Simulation summary

## Ir1 Ni1 Si2 in Pmn21
PBE results
unit-cell parameter a: 3.477 angstrom
b: 5.265 angstrom
cell length c: 5.915 angstrom
D_calc: 9.417 g/cm3
mean nearest-neighbour distance: 2.368 angstrom
shortest interatomic distance: 2.361 angstrom

## Hf4 S10 Ti1 in P-1, neutral interstitial H atom, 30-atom cell
LDA results
remark: doubtful
total spin moment m_s of the cell: 0.002 Bohr magnetons
maximum atom-resolved spin moment: 0.000 Bohr magnetons

## silver bifluoride(11-20) surface in R-3m, 7.4 Å film
PBE results
VBM depth below vacuum: 5.97 eV

## In2Ga2AlP5 in Cm
r2SCAN results
calculated electronic band gap: 1.77 eV

## In1 N5 Sc4 in I4/m, Al at the In position, 1 in 4
MS2 results
calculated largest energy gap near the Fermi level: 1.127 eV
calculated HOMO-LUMO gap: 1.127 eV

## KNaF2 in R-3m, (11-20) surface, 5.2 Å film
PBEsol results
mean nearest-neighbour distance: 2.349 angstrom
z_max − z_min of the slab's atomic positions: 3.766 angstrom
shortest interatomic distance: 2.253 angstrom

## monoclinic zinc tungstate, N at the O position (2-fold site), 1 in 16
PBEsol results
substitution energy E_sub: 4.85 eV

## Hf4TaC5 in I4/m
MACE-MPA-0 (machine-learned potential) results
elastic stiffness coefficient c44: 212.0 GPa
Voigt-Reuss-Hill Poisson ratio ν_VRH: 0.209

## Cu2 In1 Sb1(11-20) surface in P-6m2, 6.3 Å film
PBE results
N(E) within ~0.2 eV of E_F: 0.594 states/eV per atom

## Bi1 Mg2 N4 Sb1 in I-4m2
PBEsol results
N(E) within ~0.4 eV of E_F: 0.182 states/eV per atom

## C1 Hf3 N3 Ti1 in P4mm
PET-OMAD-S (machine-learned potential) results
remark: without LO-TO splitting
top zone-centre optical mode: 638 cm^-1

## Cd1 Hg1 S2(11-20) surface in P3m1, 6.2 Å film
HSE06@PBE results
calculated lowest direct bandgap: 2.548 eV

## FeSe in P63mc
PBE results
remark: not the ground state
magnetization M: 1.77 μB per atom

## Na2 Nb1 O6 Ta1 in R3
PBEsol results
average volume per atom: 11.9 Å³/atom

## 2H-MoTe2 in P63/mmc
vdW-DF-cx results
remark: doubtful: it includes the strain energy of another functional's geometry
formation energy per atom: -0.21 eV/atom
measured: MoTe2 (P21/m): formation enthalpy = -84 kJ/mol, or -0.2902 eV/atom (powder, 298.15 K, quoted from O'Hare and Hope)

## SnSi6C7 in R3m, N substituting for C (site 2 of 7), 4.76% N
GFN1-xTB (tight binding) results
calculated largest energy gap near the Fermi level: 1.464 eV
calculated HOMO-LUMO gap: 0.000 eV

## Ag3 Br2 Cl1 in P-3m1, Mg at the Ag position (next to 3 Br and 3 Cl), 1 in 12
PBE results
substitution energy E_sub: -1.67 eV

## low cristobalite (silica)
PBE results
calculated electronic band gap: 5.50 eV
measured: SiO2 (phase not stated): band gap = 9.0 eV (300 K)

## titanium monosilicide(100) surface in Cmmm, 9.0 Å film
rVV10 results
remark: doubtful: it includes the strain energy of another functional's geometry
surface energy: 1.70 J/m²

## beta-magnesium chloride in P-3m1
HSE06@PBE results
calculated electronic band gap: 6.94 eV
measured: MgCl2 (R-3m): band gap = 7.5 eV (estimated from Cl K X-ray emission and absorption spectra)

## C3 Si1 in R3m
LDA results
calculated lowest direct bandgap: 3.053 eV

## blue gold (AuIn2), Ag at the Au position, 25% Ag
PBEsol results
unit-cell parameter a: 6.536 angstrom
mean dopant–neighbour distance over the 8 closest atoms: 2.829 angstrom
volume change per atom: 0.561 %

## Sb2 Sn2 Te5 in Cm
r2SCAN results
unit-cell parameter a: 13.92 angstrom
b: 6.242 angstrom
cell length c: 9.861 angstrom

## Ga3 In1 S4 in P3m1, neutral Ga vacancy (site 2 of 3), 32-atom cell, from the pure elements
rev-vdW-DF2 results
E_form: 3.26 eV

## Al1 As2 In2 Sb1(100) surface in Imm2, 6.5 Å film
LDA results
calculated lowest direct bandgap: 0.666 eV

## Hg2 Mg2 Te5 Zn1(010) surface in Cm, 9.0 Å film
PET-OMat-S (machine-learned potential) results
surface energy: 0.19 J/m²

## CsRbPt3S4 in Fmm2, (110) surface, 5.5 Å film
r2SCAN results
calculated lowest direct bandgap: 0.437 eV

## Hf3 S4 Se2 in C2/m, two-dimensional crystal, 1 layer
PBE+D3(BJ) results
VBM depth below vacuum: 5.82 eV

## Be1 Cd1 P4 Sn2(100) surface in I-4, 5.7 Å film
HSE06@PBE results
calculated lowest direct bandgap: 1.602 eV

## corundum-type indium oxide(0001) surface in R-3c, 7.3 Å film
PBEsol results
VBM depth below vacuum: 6.77 eV
measured: In2O3 (Ia-3): ionisation energy = 8.15 eV

## Ga8 S3 Se5, two-dimensional crystal
MS2 results
VBM depth below vacuum: 6.15 eV

## VGeSi in F222, (110) surface, 4.1 Å film
PBE results
mean nearest-neighbour distance: 2.433 angstrom
z_max − z_min of the slab's atomic positions: 2.535 angstrom
shortest interatomic distance: 2.154 angstrom